Calculated properties

NbPdSi (Pnma), +1.2% biaxial strain in the (010) plane by r²SCAN => unit-cell edge length a 6.542 angstrom, cell length b 3.696 angstrom, lattice constant c 7.542 angstrom, mass density 8.283 g/cm³, nearest-neighbor distance averaged over all atoms 2.516 angstrom, minimum distance from Pd to its nearest neighbors 2.425 angstrom [experiment: NbPdSi (Pnma): a = 6.43, b = 3.767, c = 7.444 Å (Guinier powder X-ray diffraction, on the paper's own axes)]
orthorhombic MgV₂O₅ (Cmcm, no. 63), pressure: 9 GPa by r²SCAN => unit-cell edge length a 3.637 angstrom, cell length b 9.673 angstrom, lattice constant c 10.68 angstrom, mass density 3.645 g/cm³, nearest-neighbor distance averaged over all atoms 1.782 angstrom, minimum distance from Mg to its nearest neighbors 1.966 angstrom [experiment: MgV2O5 (Cmcm): a = 3.692 Å (X-ray diffraction, on the paper's own axes)]